| formula | space group | system | theory | volume [A^3/atom] | lab value |
|---|---|---|---|---|---|
| Cu4O3 | No. 141 | uniaxial strain ε = -0.75% along [100] | MACE-MPA-0 (machine-learned potential) | 12 | unstrained Cu4O3 (I41/amd): volume 12.09 Å³/atom (diffraction) |
| LaMo2SiGeC | No. 99 | - | PET-OMat-S (machine-learned potential) | 17 | - |
| ZrNiGe4 | P4/mmm | -2% biaxial strain in the (001) plane | r²SCAN | 17 | - |
| Si7C | No. 6 | at a pressure of 5 GPa | GFN1-xTB (tight binding) | 18 | - |
| AuPS2 | No. 6 | - | rev-vdW-DF2 | 22 | - |
| ordered Ba0.5Sr0.5CuO4 | No. 1 | - | GGA-PBEsol | 14 | - |
| Au5Ni4 | C2/m | spins ferromagnetic | GGA-PBEsol | 14 | - |
| MgCd4S4Te | R3m | - | r²SCAN | 27 | - |
| ordered Mg0.25Zn0.5Hg0.25Se | No. 40 | - | HSE | 25 | - |
| Hg2Zn5S5Se2 | No. 160 | (0001) biaxial strain, ε = -0.8% | GGA-PBEsol | 22 | - |
| Sn2Pb7Si | Cm | - | r²SCAN | 38 | - |
| SrIr2Si2 | No. 139 | uniaxial strain ε = +3% along [100] | r²SCAN | 18 | - |